Simulation summary

Sc3PtTeI2 [R3m, no. 160] was studied in r2SCAN+rVV10, where its formation energy equals -1.3 eV per atom.

When La2O3 (P-3m1) is measured, the bulk modulus is 113 GPa (powder, high-pressure equation of state). Within r2SCAN, hexagonal La2O3 is found to have a bulk modulus of 122 GPa.

Within Quantum ESPRESSO (PBE), 20 µm of 2H-BAs, doped to 3e15 cm⁻³ is found to have a breakdown voltage of 427 V, a peak field at breakdown of 0.700 MV/cm, a field at which electrons ionise 10⁴ times per cm of 1.00 MV/cm and an electrons' drift velocity at breakdown of 0.917 10⁷ cm/s.

Si: silicon with 1 C, 1 O, 1 Si and 1 H added, structure b9cea7 was studied in our DFT code (PBEsol), where its energy from the start equals 0.04 eV.

Within PBE, BaNaH3 [R-3c, no. 167] is found to have a density of 3.37 g/cm³, an energy above competing phases of 28 meV/atom and a cohesive energy of 2.31 eV/atom.

Within r2SCAN, Rh4Co2AsP2 [I4mm, no. 107] is found to have a magnetic moment of 0.0 μB per atom.

Within r2SCAN, PaIr2Si2 [I4/mmm] is found to have a density of 13.66 g/cm³, an energy above competing phases of 56 meV/atom, a cohesive energy of 7.02 eV/atom and a states at Fermi level of 0.52 per eV per atom.

RuY2Ge [Fm-3m, no. 225] was studied in the learned potential PET-MAD, where its height above the crystal of the lowest other structure found, in a learned potential at its own relaxed structures equals -114 meV per atom.